Computed values

Task: estimate the PBE+D3 result for Ge2SiN4 [Cc] (-0.5% (001) biaxial strain) (remark: doubtful).
Answer: hole mass (harmonic mean over directions) 1.428 m_e

Q: What does DFT-PBEsol give for half-Heusler TiPtSn (-3% (001) biaxial strain)?
A: The static permittivity is 24.9.

Task: estimate the DFT-r2SCAN result for C49-TiSi2.
Answer: density 4.066 g/cm³, mean distance to the nearest neighbour 2.489 Å, lattice constant a 3.528 Å, lattice constant b 13.51 Å, lattice constant c 3.565 Å and mean distance from the Ti site to its 10 nearest neighbours 2.658 Å
In experiments on it, the density is 3.9 g/cm³ (C49). In experiments on TiSi2 (Cmcm), a = 3.55, b = 13.49, c = 3.55 Å (film, X-ray diffraction, on the paper's own axes).

Task: estimate the PET-OMAD-S (machine-learned potential) result for LaYSc2O6 [P-6m2] (+3% uniaxial strain along [1-100]).
Answer: volume 14.3 Å³ per atom

Task: estimate the MACE-MPA-0 (machine-learned potential) result for Ta2TiCN2 [Pm] (remark: without LO-TO splitting).
Answer: top optical phonon 601 cm⁻¹

Task: estimate the CHGNet 0.3.0+D3(BJ) (machine-learned potential) result for ordered Hf0.5Ti0.5S2 [P2/m] (remark: without LO-TO splitting).
Answer: top optical phonon 328 cm⁻¹

Q: What does DFT-PBEsol give for CePd2Si2 [I4/mmm] (-1.6% (001) biaxial strain)?
A: The density of states at the Fermi level is 1.135 states/eV per atom, the energy relative to the unstrained cell is 4.746 meV/atom and the mean in-plane stress, positive in tension is -2.704 GPa.

Task: estimate the DFT-PBEsol result for Pb2TiTaO6 [P4/mmm] (uniaxial strain ∥ [110]: -0.8%) (remark: doubtful).
Answer: net moment 0.00 μB per atom

Task: estimate the DFT-PBEsol result for Cs3RbClI3 [R-3m].
Answer: hole mass (harmonic mean over directions) 0.766 m_e, shear modulus (Hill average) 8.50 GPa, Young's modulus (Hill average) 21.22 GPa, elastic constant C11 25.39 GPa and elastic constant C12 8.35 GPa

Q: What does PET-OMat-S (machine-learned potential) give for AuSe3 [P4/mmm] (remark: doubtful: it includes the strain energy of another functional's geometry)?
A: The energy of formation is 0.11 eV per atom.

Task: estimate the DFT-PBEsol result for Ru2Co3Au3 [P4mm] (uniaxial strain ∥ [100]: +2%).
Answer: volume 13.9 Å³ per atom

Task: estimate the MACE-MPA-0 (machine-learned potential) result for L12 FePd3 (+2.4% (110) biaxial strain).
Answer: volume 15.3 Å³ per atom